First-principles data

Crystal; Space group; Case; expt.; Theory; Remark; Result
CaMgGe; F-43m; -; -; PET-OMAD-S (machine-learned potential); -; "isotropic shear modulus μ (Hill approximation) 26.64 GPa; isotropic Young's modulus in the Voigt–Reuss–Hill (VRH) scheme 66.93 GPa; C11 93.30 GPa; C12 21.96 GPa; C44 21.88 GPa; isotropic Poisson ratio (VRH) 0.256"
orthorhombic rubidium iodate; Pmn2_1, No. 31; -; -; GGA-PBEsol; doubtful; "strong optical absorption onset E_onset at 10 μm⁻¹ 3.110 eV; R(589 nm) 15.95 %; n at 589 nm 2.330; extinction coefficient at 589 nm 0.001; extinction coefficient at 193 nm 0.784"
tetragonal K2Na2SSe; P4mm, No. 99; -; -; GGA-PBEsol; -; largest normal-mode wavenumber at the simulation cell's Brillouin-zone center 234.4 cm-1
KTlCu4Nb2S8; Pm; -; -; vdW-DF-C09; doubtful: it includes the strain energy of another functional's geometry; formation energy from the elements -0.90 eV/atom
BaSi2; P4332; -; BaSi2 (Pnma): formation enthalpy = -140 kJ/mol (powder, Knudsen effusion vapour pressures); r²SCAN; -; formation energy from the elements -0.44 eV/atom
SrMgZn2; R-3m; -; -; r²SCAN; -; "density of states N(E) averaged over approximately E_F ± 0.2 eV 0.515 states/eV per atom; average Fermi velocity 5.862 10⁵ m/s; direction-averaged ω_p 5.213 eV; basal-plane Drude plasma energy ħω_p 5.803 eV; intraband plasma frequency ω_p (E ∥ c) 3.763 eV; directionally averaged resistivity–mean free path product 13.63 10⁻¹⁶ Ω m²"
Ti2NbZn; Fm-3m; -; -; r²SCAN; -; "EPC constant λ 0.787; electronic mean free path at T = 300 K 2.128 nm"
tetragonal Ga4As2BiP; I-4, No. 82; +1.6% biaxial strain in the (110) plane; -; r²SCAN; -; "lattice constant a 5.801 Å; lattice parameter c 11.73 Å; crystallographic density D_x 5.628 g/cm3; mean nearest-neighbour (NN) spacing 2.470 Å; minimum distance from Ga to its nearest neighbors 2.415 Å; maximum distance from Ga to its first-shell neighbors 2.693 Å"
monoclinic Ga2S5; C2/m, No. 12; -; -; r²SCAN+D3(BJ); -; volume per atom 21.3 Å3/atom
tetragonal VPt3Zn2; P4/mmm, No. 123; -; -; HSE; -; formation energy from the elements -0.68 eV/atom
monoclinic LaInSe3; P2_1/m, No. 11; on the lattice of YInSe3; -; GGA-PBEsol; -; "mean clamped-ion dielectric constant 7.704; long-wavelength index of refraction (isotropic average) 2.776"
monoclinic Si2SO3; C2, No. 5; -; -; r²SCAN; -; "mean clamped-ion dielectric constant 2.739; long-wavelength index of refraction (isotropic average) 1.655"
trigonal TiHf2O6; P-31m, No. 162; -; -; HSE06+BSE; -; "ground-state direct-exciton binding energy 0.409 eV; photon energy of the first optically allowed exciton resonance 3.406 eV; n_BSE(589 nm) 2.417"
rhombohedral Mg3Ti2; R-3m, No. 166; -; -; SevenNet-l3i5 (machine-learned potential); -; wavenumber of the lowest-lying optical phonon at the Brillouin zone centre (negative if imaginary) 56.76 cm-1
ilmenite-type magnesium metagermanate; R-3, No. 148; -3% uniaxial strain along [0001], other dimensions held; unstrained MgGeO3 (R-3): highest zone-centre phonon = 722 cm⁻¹ (powder, Raman and infrared spectroscopy); r²SCAN; without LO-TO splitting; ω_max(Γ) 742 cm-1
tetragonal Ag2InBS4; I-4, No. 82; -; -; rMS-RPBEl; -; electron band mass 0.19 m₀
monoclinic C2HgN2S2; C2/m, No. 12; at 0.5 GPa; -; optPBE-vdW; -; wavenumber of the lowest-lying optical phonon at the Brillouin zone centre (negative if imaginary) 33.97 cm-1
monoclinic Pt2AgAu; P2/m, No. 10; -; -; r²SCAN; -; volume per atom 16.1 Å3/atom
hexagonal TaWCN; P-6m2, No. 187; -; -; SevenNet-0 (machine-learned potential); -; "C44 61.50 GPa; isotropic Poisson ratio (VRH) 0.365; longitudinal sound speed in the polycrystalline material 5.586 km/s; polycrystalline transverse sound velocity 2.572 km/s; θ_D from the mean sound velocity 387.9 K"
cubic ScHfMo4; F-43m, No. 216; -; -; GGA-PBEsol; -; "isotropic Poisson ratio (VRH) 0.351; longitudinal sound speed in the polycrystalline material 5.373 km/s; polycrystalline transverse sound velocity 2.577 km/s; θ_D from the mean sound velocity 331.9 K"
trigonal SrMgPt2Si2; P-3m1, No. 164; -; -; r²SCAN; -; "density of states N(E) averaged over approximately E_F ± 0.2 eV 0.341 states/eV per atom; direction-averaged ω_p 5.649 eV; basal-plane Drude plasma energy ħω_p 6.822 eV; intraband plasma frequency ω_p (E ∥ c) 1.629 eV; directionally averaged resistivity–mean free path product 13.51 10⁻¹⁶ Ω m²; resistivity–mean free path product in the basal plane 9.453 10⁻¹⁶ Ω m²"
cubic ZrAuCuIn; F-43m, No. 216; on the lattice of ZrIrCuIn; -; r²SCAN; -; "EPC constant λ 0.492; electronic mean free path at T = 300 K 5.653 nm"
VMoC; P31m; -; VMoC (hexagonal): band gap = 0 eV (a metal, no gap); HSE; -; calculated energy gap 0.00 eV
monoclinic yttria; C2/m, No. 12; -; Y2O3 (Ia-3): volume = 14.87 Å³/atom (diffraction); SevenNet-0+D3(BJ) (machine-learned potential); -; volume per atom 13.9 Å3/atom
rhombohedral RbSnSb; R3m, No. 160; -; -; mBEEF; -; directionally averaged hole effective mass (harmonic mean) 0.335 m₀
tetragonal CsAgI2; P4/nmm, No. 129; -; -; HSE; -; volume per atom 44.2 Å3/atom
orthorhombic Ba2Cd6BiSb; Amm2, No. 38; -; -; r²SCAN+SOC; doubtful: it includes the strain energy of another functional's geometry; formation energy from the elements -0.50 eV/atom
tetragonal Mg2Y6Ga3Si; I4mm, No. 107; -0.8% biaxial strain in the (001) plane; -; GGA-PBEsol; -; wavenumber of the lowest-lying optical phonon at the Brillouin zone centre (negative if imaginary) 79.03 cm-1
cubic ZrIrP; F-43m, No. 216; -; -; r²SCAN; without LO-TO splitting; ω_max(Γ) 254 cm-1
trigonal SnSi7; P3m1, No. 156; -; -; vdW-DF3-opt1; -; calculated energy gap 0.00 eV
rhombohedral LiCa2AgBr6; R3, No. 146; +3% uniaxial strain along [1-100]; -; HSE; without LO-TO splitting; ω_max(Γ) 218 cm-1
wurtzite SiGe; -; +2.4% shear strain between [11-20] and [0001]; -; HSE; -; "mean nearest-neighbour (NN) spacing 2.393 Å; minimum distance from Si to its nearest neighbors 2.393 Å; maximum distance from Si to its first-shell neighbors 2.416 Å"